{"compound": "orthorhombic WNi2", "space_group": "Cmcm", "method": "HSE06 hybrid DFT", "density of states within about 0.2 eV of the Fermi energy [states/eV per atom]": 0.263}
{"compound": "tetragonal ordered Sn2.5Ge0.5C2", "space_group": "I-4", "method": "DFT-LDA", "mean atomic volume [Å³ per atom]": 17.2}
{"compound": "NaCl-type scandium monosulphide", "system": "ε_[110] = +2.4%, uniaxial", "lab value": "unstrained ScS (Fm-3m): volume 17.23 Å³/atom (diffraction)", "method": "r2SCAN meta-GGA", "mean atomic volume [Å³ per atom]": 17.8}
{"compound": "Ga3SbTe2", "space_group": "P-3m1", "method": "PET-OMat-S (machine-learned potential)", "bulk elastic modulus [GPa]": 49}
{"compound": "Heusler TiCu2Al", "method": "GGA-PBEsol", "computed band gap Eg [eV]": 0.00}
{"compound": "SrCaO4", "space_group": "C2", "system": "+3% biaxial strain in the (001) plane, other dimensions held", "method": "r2SCAN meta-GGA", "remark": "without LO-TO splitting", "maximum zone-center phonon frequency (no LO-TO splitting) [cm^-1]": 856}
{"compound": "Mg4InGaP2N8", "space_group": "Pm", "method": "r2SCAN meta-GGA", "mean atomic volume [Å³ per atom]": 11.5}
{"compound": "rhombohedral CsNa2InCl6", "space_group": "R3", "method": "B3PW91", "mean atomic volume [Å³ per atom]": 30.4}
{"compound": "hexagonal SnMgSe2", "space_group": "P6_3mc", "method": "r2SCAN+rVV10", "lowest ω_opt(Γ) (< 0 if imaginary) [cm^-1]": 22.38}
{"compound": "tetragonal LaIrSi3", "space_group": "I4mm", "method": "GGA-PBEsol", "ΔEf [eV per atom]": -0.91}
{"compound": "tetragonal ordered Sn0.25Si0.75", "space_group": "P-4m2", "system": "external pressure of 2 GPa", "method": "PET-MAD-S 1.6 (machine-learned potential)", "lowest ω_opt(Γ) (< 0 if imaginary) [cm^-1]": 107.3}
{"compound": "Bi2S3", "space_group": "R-3c", "system": "+0.8% uniaxial strain along [0001]", "method": "SevenNet-0 (machine-learned potential)", "lowest ω_opt(Γ) (< 0 if imaginary) [cm^-1]": 20.03}
{"compound": "hexagonal Mg5Si", "space_group": "P-62m", "method": "rev-vdW-DF2", "computed band gap Eg [eV]": 0.00}
{"compound": "La10MgCd", "space_group": "I4/mmm", "method": "HSE06 hybrid DFT", "mean atomic volume [Å³ per atom]": 36.2}
{"compound": "tetragonal K4OBrI", "space_group": "I4mm", "method": "r2SCAN meta-GGA", "electron effective mass [m_0]": 0.39}
{"compound": "NaAg2ScCl6", "space_group": "R-3", "system": "+1% uniaxial strain along [1-100]", "method": "HSE06 hybrid DFT", "remark": "doubtful: the cell may not be fully relaxed", "computed direct gap Eg,dir [eV]": 4.780, "ΔE vs. the undeformed cell [meV atom⁻¹]": 0.059}
{"compound": "gamma′-gallium monoselenide", "system": "external pressure of 1 GPa", "lab value": "GaSe (hexagonal layered) at ambient pressure: band gap 2.03 eV (direct)", "method": "HSE06+D3", "computed band gap Eg [eV]": 1.72}
{"compound": "W2S3Te", "space_group": "Pm", "method": "r2SCAN+D3(BJ)", "electron effective mass [m_0]": 0.55}
{"compound": "Sr2CdP2", "space_group": "P3m1", "method": "GGA-PBEsol", "mean atomic volume [Å³ per atom]": 27.8}
{"compound": "SrPtCuZn", "space_group": "R3m", "system": "+2.4% uniaxial strain along [1-100]", "method": "PET-OMat-S (machine-learned potential)", "mean atomic volume [Å³ per atom]": 22.3}
{"compound": "TiZrCGe", "space_group": "P-6m2", "method": "HSE06 hybrid DFT", "remark": "without LO-TO splitting", "maximum zone-center phonon frequency (no LO-TO splitting) [cm^-1]": 603}
{"compound": "monoclinic In2Sb2SeSTe4", "space_group": "Cm", "method": "HSE06+D3(BJ)", "mean atomic volume [Å³ per atom]": 27.8}
{"compound": "ZnInPS", "space_group": "R3m", "method": "DFT-LDA", "mean atomic volume [Å³ per atom]": 21.8}
{"compound": "CsIBr2", "space_group": "R-3m", "method": "HSE06 hybrid DFT", "single-crystal elastic constant C13 [GPa]": 3.66, "single-crystal elastic constant C33 [GPa]": 17.66, "single-crystal elastic constant C44 [GPa]": 3.57, "Poisson's ratio from the Hill-averaged bulk and shear moduli": 0.308, "aggregate compressional wave velocity VP [km s⁻¹]": 1.738, "vt (polycrystal) [km s⁻¹]": 0.915}